Simulation summary

MoTiS₃Se in P3m1, No. 156
functional: PBE+D3(BJ)
theoretical band gap: 0.00 eV

W₃NbS₂Se₆ in P3m1, No. 156
functional: GFN1-xTB (tight binding)
remark: without LO-TO splitting
highest zone-center phonon frequency: 415 cm-1

MgFeCo₂ in P4/mmm, No. 123
functional: GGA-PBEsol
volume: 12.1 Å³/atom

CrCu₂O₄ in C2/c, No. 15
functional: GGA-PBEsol
remark: doubtful: it relaxed to a cell whose proportions differ from the given one's by over 8%
volume: 10.0 Å³/atom

PbVCs₂Br₆ in Fm-3m, No. 225
functional: GGA-PBEsol
bulk modulus: 28 GPa

HfSSe in P2/m, -0.5% uniaxial strain along [001]
functional: GW (G₀W₀@LDA)
theoretical band gap: 0.89 eV

HgPbSTe in R3m
functional: LAK
remark: doubtful: the gap is so narrow that the bands may be crossed or inverted
theoretical band gap: 0.14 eV

GaAl2Sb2As in P3m1, +3% biaxial strain in the (10-10) plane
functional: PBEsol+D3(BJ)
remark: without LO-TO splitting
highest zone-center phonon frequency: 343 cm-1

ZrTiNb2N4 in C2/m, +1% uniaxial strain along [100]
functional: MACE-MPA-0 (machine-learned potential)
energy relative to the unstrained cell: 0.645 meV/atom
uniaxial stress, positive in tension: 1.932 GPa

BaSb2 in P21/m, -2.4% uniaxial strain along [001]
functional: GGA-PBEsol
remark: doubtful
density of states within about 0.2 eV of the Fermi level: 0.120 states/eV per atom

Nb3MoS8 in Pmm2, -1% uniaxial strain along [001]
functional: rev-vdW-DF2
longest distance from Nb to its first shell of neighbours: 2.473 Å
mean transverse strain: 0.234 %

2H-SiC in P63mc
functional: GGA-PBE
theoretical smallest direct gap: 3.979 eV
observed: SiC (3C, F-43m): smallest direct gap 5.8 eV (X5v-X1c critical point transition, assigned with band calculation, reflectivity)

Heusler TiCo2Sn in Fm-3m
functional: GGA-PBEsol
volume: 13.5 Å³/atom
observed: volume 13.96 Å³/atom (diffraction)

Cu3AsS4 in Pmn21, -0.75% biaxial strain in the (001) plane
functional: GGA-PBEsol
lattice constant a: 7.278 Å
lattice constant b: 6.315 Å
lattice constant c: 6.115 Å
density: 4.653 g/cm³
mean distance to the nearest neighbour: 2.241 Å
shortest distance from Cu to its first shell of neighbours: 2.237 Å
observed: Cu3AsS4 (Pmn21): a = 7.426, b = 6.452, c = 6.163 Å (diffraction, on the paper's own axes); unstrained Cu3AsS4 (enargite, Pmn21): density 4.4 g/cm³ (specific gravity)

chalcopyrite InCuSe₂ in I-42d, No. 122
functional: PET-OMat-S (machine-learned potential)
volume: 25.4 Å³/atom
observed: volume 24.26 Å³/atom (diffraction)

Pb₂RbPBr₂ in P-6m2, No. 187, +2% biaxial strain in the (0001) plane, other dimensions held
functional: GW (G₀W₀@PBE)
theoretical band gap: 0.52 eV

AlGaIn₂N₄ in P3m1, No. 156, +0.5% biaxial strain in the (0001) plane
functional: PET-MAD-S 1.6 (machine-learned potential)
energy relative to the unstrained cell: 0.663 meV/atom
mean in-plane stress, positive in tension: 1.598 GPa

Cr₂CuSe₄ in Fd-3m, No. 227, +0.8% uniaxial strain along [001]
functional: GGA-PBEsol
density of states within about 0.4 eV of the Fermi level: 0.346 states/eV per atom
spin polarisation near the Fermi level: 66.99 %
largest spin moment on one atom: 2.761 μB
energy relative to the unstrained cell: 0.305 meV/atom
uniaxial stress, positive in tension: 0.654 GPa
observed: unstrained Cr2CuSe4 (Fd-3m): ordered moment 2.81 μB (for Cr, neutron diffraction)

Na₂H₂OTe in Pm, No. 6, -1% uniaxial strain along [010]
functional: GGA-PBEsol
volume: 17.6 Å³/atom

CoPdNi2Si2Ge2 in Pm
functional: PET-OMat-S (machine-learned potential)
formation energy: -0.37 eV/atom

InGa2Sb2As in P3m1
functional: GGA-PBEsol
volume: 28.5 Å³/atom

Zn₄S₃Se in Cmmm, No. 65
functional: GGA-PBEsol
remark: doubtful
density of states within about 0.2 eV of the Fermi level: 0.180 states/eV per atom

alumotantite (TaAlO₄), +0.5% biaxial strain in the (001) plane
functional: HSE06 hybrid DFT
theoretical band gap: 4.92 eV

Tl₂Cs₂I₃Cl₃ in R3m, No. 160, +0.5% biaxial strain in the (0001) plane
functional: SevenNet-l3i5 (machine-learned potential)
energy relative to the unstrained cell: 0.122 meV/atom
mean in-plane stress, positive in tension: 0.091 GPa